DFT results

- Ba2IrNiZn6 (space group R-3m, no. 166): HISS computed E_gap 0.00 eV
- CaHgO2 (11-20) surface (space group P63/mmc, no. 194), d_slab = 5.3 Å: SOGGA computed E_gap 2.09 eV
- InSbSe2 (space group R-3m): HSE06 hybrid DFT computed E_gap 0.00 eV
- CsCdInP2 (space group C2/m), (100) surface, 6.8 Å film: sX-LDA computed E_gap 1.13 eV
- CoIn2 (010) surface (space group Fddd, no. 70), d_slab = 4.7 Å: HSE06 hybrid DFT computed E_gap 0.00 eV
- ordered GeS0.5Se0.5 (space group Pmc21, no. 26): HSE06@PBE computed E_gap 1.35 eV [measured: GeS0.5Se0.5 (alloy, Pnma): band gap 1.28 eV (optical absorption)]
- BaPdAs (space group P-6m2, no. 187): r²SCAN+SOC computed E_gap 0.00 eV
- ScZn2 (10-10) surface (space group P63/mmc, no. 194), d_slab = 9.0 Å: GGA-PBEsol computed E_gap 0.00 eV
- RuCuAl4 (100) surface (space group P4/nbm, no. 125), d_slab = 11.9 Å: rev-vdW-DF2 computed E_gap 0.00 eV
- IrNiO4, (001) surface slab, ~10 Å thick, indexed on the ordered crystal's axes, outermost O replaced by N: r2SCAN meta-GGA computed E_gap 0.00 eV
- GdPt2Si2 (100) surface (space group P4/nmm, no. 129), d_slab = 4.2 Å: r2SCAN meta-GGA computed E_gap 0.00 eV
- YSc2N (space group R-3m), (11-20) surface, 9.7 Å film: r²SCAN+D3(BJ)+SOC computed E_gap 0.00 eV
- Ni3Si (100) surface (space group I4/mmm, no. 139), d_slab = 8.7 Å: HSE03 computed E_gap 0.00 eV [measured: bulk Ni3Si (Pm-3m): band gap 0 eV (metallic, no gap)]
- Ga3AlPAs3 (space group Pmm2, no. 25): HSE06 hybrid DFT computed E_gap 1.87 eV
- Zr2MoSi6 (001) surface (space group C222, no. 21), d_slab = 13.4 Å: PBEsol+DMFT computed E_gap 0.00 eV
- In3Al2NP4 (010) surface (space group Cm, no. 8), d_slab = 5.9 Å: GGA-PBEsol computed E_gap 0.77 eV
- CuP4, (010) film, about 7 Å thick, with Sb for the outermost P: HSE06 hybrid DFT computed E_gap 0.00 eV
- CoPdNi3 (010) surface (space group Cm, no. 8), d_slab = 5.1 Å: GGA-PBEsol computed E_gap 0.00 eV
- Sr2ZnPAs (space group Cmc21), (110) surface, 16.3 Å film: r2SCAN meta-GGA computed E_gap 1.04 eV
- ZnCd3Si4As8 (space group C2, no. 5): PBE0 computed E_gap 2.09 eV
- Ga3Al2P4Sb (010) surface (space group Cm, no. 8), d_slab = 3.9 Å: r2SCAN meta-GGA computed E_gap 2.12 eV
- Sc2Pt4AlSi (010) surface (space group Amm2, no. 38), d_slab = 5.3 Å: HSE06 hybrid DFT computed E_gap 0.00 eV
- Rb2TaCl6 (111) surface (space group Fm-3m, no. 225), d_slab = 11.5 Å: GGA-PBEsol computed E_gap 0.00 eV
- C14 Laves phase ScTc2 (10-10) surface (space group P63/mmc, no. 194), d_slab = 4.5 Å: DFT-LDA computed E_gap 0.00 eV [measured: bulk ScTc2 (P63/mmc): band gap 0 eV (a metal, no gap)]